| Formula | Space group | System | Functional | Remark | Result | measured |
|---|---|---|---|---|---|---|
| Mg2GeTe4 | I-42m, tetragonal | - | r2SCAN | - | elastic-constant Debye temperature TD 157.0 K | - |
| Ta-Nb-Pt compound TaNbPt | P4/nmm, tetragonal | - | PBEsol | - | E_f -0.43 eV atom⁻¹ | - |
| Eu2STe | P4/mmm | - | r2SCAN | - | Fermi-surface average of vF 0.444 10⁵ m/s; spin polarization near the Fermi level 99.02 %; largest single-site spin moment (m_max) 6.551 Bohr magnetons | - |
| Ge2Bi2S5 | - | freestanding sheet, lattice parameters set to Ge2Bi2Se5 values | HSE06 | - | electron effective mass m* 0.16 m0 | - |
| Hg2FeSeTe2 | C2/m, monoclinic | - | PBEsol | - | spin polarization near the Fermi level -4.85 %; largest single-site spin moment (m_max) 2.262 Bohr magnetons | - |
| NbRbCs2OF5 | I4mm, tetragonal | +2% (100) biaxial strain | PBEsol | - | electronic density of states near the Fermi level (within about 0.2 eV) 0.549 states/eV per atom; total energy per atom referenced to zero strain 1.734 meV per atom; direction-averaged in-plane stress σip (positive for tension) 0.830 GPa | - |
| Ir-Ni compound Ir5Ni7 | P3m1, trigonal | - | SevenNet-0 (machine-learned potential) | - | bulk elastic modulus 264 GPa | - |
| potassium gadolinium telluride KGdTe2 | R-3m, rhombohedral | under uniaxial strain of +1.5% in the [1-100] direction, other dimensions fixed | PBEsol | - | largest single-site spin moment (m_max) 6.953 Bohr magnetons; total energy per atom referenced to zero strain 1.327 meV per atom; σ (uniaxial, tension positive) 0.802 GPa | - |
| C16H8F6O6S2 | P-1, triclinic | at p = 1.5 GPa | N12 | doubtful | hole effective mass (harmonic mean over directions) 2.614 m0 | - |
| indium gallium nitride In3GaN4 | R-3m, rhombohedral | - | r2SCAN | - | density 8.233 g/cm³; average distance from each atom to its closest neighbor 2.263 Å; lattice parameter a 3.222 Å; length of lattice vector c 31.65 Å; average nearest-neighbor distance at the 6-coordinate N site 2.281 Å | - |
| CaIrO3-type MgSiO3 | - | at p = 4.5 GPa | r2SCAN | - | volume per atom 8.0 Å³ per atom | MgSiO3 (Pbca) at ambient pressure: volume = 10.41 Å³/atom (diffraction) |
| Ti4AlSn | P-6m2 | - | vdW-DF3-opt1 | - | E_f -0.33 eV atom⁻¹ | - |
| GaCa2O3Br | P4/nmm, tetragonal | at p = 9 GPa | PBEsol | - | electron effective mass m* 0.60 m0 | - |
| RbICl2 | P63/mmc | - | HSE06 | - | calculated band gap 3.50 eV | - |
| Sc-Co-Cd compound Sc3CoCd | P63/mmc, hexagonal | - | MACE-MPA-0 (machine-learned potential) | without LO-TO splitting | ω_max(Γ) 258 cm^-1 | - |
| La4NbSe2S | Fmmm | - | PBEsol | - | E_f -1.19 eV atom⁻¹ | - |